Computed values

PET-OMAD-S (machine-learned potential) gives Ca₃CdRu₂Zn₆ [R3m, No. 160] a volume of 17.4 Å³/atom. MACE-MPA-0 (machine-learned potential) gives Ti₆In₂ON [Fm3̄m, No. 225] a volume of 14.8 Å³/atom. DFT-HSE06 gives Pb₂Zn₂S₃Se [R3m, No. 160] a volume of 27.4 Å³/atom. r2SCAN+D3(BJ) predicts that BaAgAuF₆ [C2, No. 5] has a volume of 17.0 Å³/atom. PET-OMat-S (machine-learned potential) predicts that K₂RuO₂F [P3̄m1, No. 164] has a volume of 14.6 Å³/atom. HSE03 predicts that TaTiNb₄Si₄ [P4/m, No. 83] (+1% biaxial strain parallel to (001)) has a volume of 15.7 Å³/atom. HSE03 gives KCu4P3 [R-3m] a volume of 17.7 Å³/atom. DFT-PBEsol gives Ba₄CdTe₅ [I4/mmm, No. 139] a volume of 39.3 Å³/atom. DFT (LDA) predicts that BaSiSe₃ [C2/m, No. 12] has a volume of 26.7 Å³/atom. MS0 gives NaSbSe2 [R-3m] (+0.75% biaxial strain in the (11-20) plane) a volume of 26.0 Å³/atom. r2SCAN+SOC gives ZrMoC₂ [R3m, No. 160] a volume of 14.4 Å³/atom. EAM (force field) gives AgPtCuAl [Pmmm, No. 47] (remark: doubtful: it relaxed to a cell whose proportions differ from the given one's by over 8%) a volume of 14.6 Å³/atom. DFT-r2SCAN predicts that germanium dioxide (GeO₂) [C222₁, No. 20] has a volume of 16.2 Å³/atom. In experiments on GeO2 (P42/mnm), the volume is 9.21 Å³/atom (diffraction). DFT-PBEsol predicts that Sn₃Be₃Se₄Te₂ [P3m1, No. 156] has a volume of 26.8 Å³/atom. DFT-PBEsol predicts that indium monoxide (InO) [I4/mmm, No. 139] has a volume of 18.2 Å³/atom. DFT-r2SCAN predicts that Ba₂Ga₂O₅ [C2/m, No. 12] has a volume of 15.0 Å³/atom.